With MACE-MPA-0+D3(BJ) (machine-learned potential), we obtain for Br2 H2 O1 S1 Zr2 (Pm) a softest optical mode frequency at q = 0 (negative if unstable) of 107.4 cm^-1.
Calculations on Rb1 Te1 (P-62m) (P = 0.5 GPa) with HSE12 yield a calculated bandgap of 1.45 eV.
With HSE06, we obtain for Mg1 N1 Sc2 (P6_3/mmc) ((0001) in-plane biaxial strain of -3%) a calculated bandgap of 0.00 eV.
Calculations on CuAl2-type dimolybdenum boride ((001) in-plane biaxial strain of +0.5%) with r2SCAN yield a cell parameter a of 5.574 angstrom, a lattice parameter c of 4.733 angstrom, a ρ of 9.156 g cm⁻³, an average nearest-neighbor distance ⟨dNN⟩ of 2.378 angstrom, a shortest Mo nearest-neighbour distance of 2.384 angstrom and a largest Mo–ligand distance in the first coordination shell of 3.029 angstrom. As measured, unstrained Mo2B (CuAl2 type (C16), I4/mcm) has a = 5.54, c = 4.74 Å. As measured, unstrained Mo2B (tetragonal, I4/mcm) has a density of 9.2 g/cm³ (298 K).
With HSE06+D3(BJ), we obtain for F6 N1 O2 Pt1 (Cmmm) (P = 2 GPa) a highest spin moment of any atom of 0.567 μB.
With SevenNet-l3i5 (machine-learned potential), we obtain for Cl10 K1 Li1 Sn4 (I422) (P = 3 GPa) a V/N of 24.3 Å³/atom.
Calculations on cubic perovskite BaNbO3 (Pm-3m) ((110) in-plane biaxial strain of -2%) with PBEsol yield a V/N of 13.2 Å³/atom. When unstrained BaNbO3 (Pm-3m) is measured, the volume is 13.18 Å³/atom (diffraction).
Calculations on tetragonal CaTiO3 (I4/mcm) (+1.5% uniaxial strain along [110]) with r2SCAN+D3(BJ) (remark: doubtful) yield an effective mass of electrons of 0.82 m₀.
With Stillinger-Weber (force field), we obtain for Cd3 Se3 Te1 Zn1 (Pm) (remark: without LO-TO splitting) a highest optical phonon frequency at Γ of 302 cm^-1.
Calculations on Co1 Li1 Sn1 Ti1 (F-43m) with PBEsol yield a C44 of 86.24 GPa, a Poisson's ratio (Voigt–Reuss–Hill average) of 0.258, a polycrystalline longitudinal elastic wave velocity vl of 5.801 km/s, an isotropic aggregate VS of 3.312 km/s and a ΘD (elastic) of 457.9 K.
With MS-B86bl, we obtain for Sc4ZrNi5 (P4/mmm) (+4.5% shear strain between [001] and [100]) an electronic density of states near the Fermi level (within about 0.2 eV) of 0.776 states/eV per atom.
With r2SCAN, we obtain for S1 Te3 Zn4 (R3m) a V/N of 26.2 Å³/atom.
Calculations on H2 La2 S1 Te1 (P-3m1) with PET-MAD-S 1.6+D3(BJ) (machine-learned potential) (remark: without LO-TO splitting) yield a highest optical phonon frequency at Γ of 926 cm^-1.
With MACE-MPA-0 (machine-learned potential), we obtain for Al4 Sb3 Se1 (Cmmm) a V/N of 22.5 Å³/atom.
Calculations on CdI2-type silicon disulfide with rev-vdW-DF2 yield a V/N of 18.2 Å³/atom. In the lab, SiS2 (I-42d) shows a volume of 21.34 Å³/atom (diffraction).
With HSEsol, we obtain for Ge1 Pd1 Ru3 Si2 Zr2 (Amm2) a V/N of 15.0 Å³/atom.
Calculations on Ba2 P2 Tl1 (Cmc2_1) with PBEsol (remark: doubtful) yield an electronic density of states near the Fermi level (within about 0.2 eV) of 0.305 states/eV per atom.
Calculations on Cr1 N3 V1 Zr1 (P3m1) with LDA yield a V/N of 9.3 Å³/atom.
With PBEsol, we obtain for In2Se (Fmm2) (at 3 GPa) a calculated bandgap of 0.00 eV.
With PBEsol, we obtain for C6 N6 Ni1 Zn1 (Fm-3m) a mh* (harmonic average over directions) of 1.251 m₀.
With vdW-DF-C09, we obtain for Cu4 Zn5 (I4/mmm) ((001) in-plane biaxial strain of +1%) an electronic density of states near the Fermi level (within about 0.2 eV) of 0.218 states/eV per atom.
With HSE06+D3, we obtain for SbSe2 (C2/m) (-1% biaxial strain in the (001) plane) a V/N of 27.3 Å³/atom.
With MACE-MPA-0 (machine-learned potential), we obtain for Co2PdSe4 (P-1) (P-1 order) a bulk modulus B0 of 70 GPa.
Calculations on Mo1 Te8 Ti1 W2 (P3m1) (+0.8% [1-100] uniaxial strain) with rev-vdW-DF2 yield a V/N of 25.9 Å³/atom.
Calculations on Bi1 O6 Pb2 Ta1 (P4/mmm) (P = 6 GPa) with MS2 yield a calculated bandgap of 0.00 eV.
Calculations on Cs2 F2 I4 Mn1 (I4/mmm) with r2SCAN yield an electronic density of states near the Fermi level (within about 0.2 eV) of 0.187 states/eV per atom, a spin polarization P close to the Fermi level of 32.32 % and a highest spin moment of any atom of 3.304 μB.
With RPA@r2SCAN, we obtain for Au1 Ba1 Cd1 Ge2 (I-4m2) a heat of formation of -0.42 eV per atom.
With LAK, we obtain for Fr1 K1 Na1 Sb1 (P-3m1) (remark: doubtful) a mh* (harmonic average over directions) of 0.884 m₀.
With LDA, we obtain for CsRbPdC2 (P3m1) a V/N of 25.8 Å³/atom.
Calculations on Al4 N1 P2 Sb1 (Amm2) with PBEsol yield an electronic density of states near the Fermi level (within about 0.2 eV) of 0.181 states/eV per atom.
With r2SCAN, we obtain for F6 In1 Pd1 (P-1) (+2.4% [100] uniaxial strain) a V/N of 13.8 Å³/atom.
With optB88-vdW, we obtain for Co5 Mg1 Sc4 (P4/mmm) an electronic density of states near the Fermi level (within about 0.2 eV) of 0.497 states/eV per atom.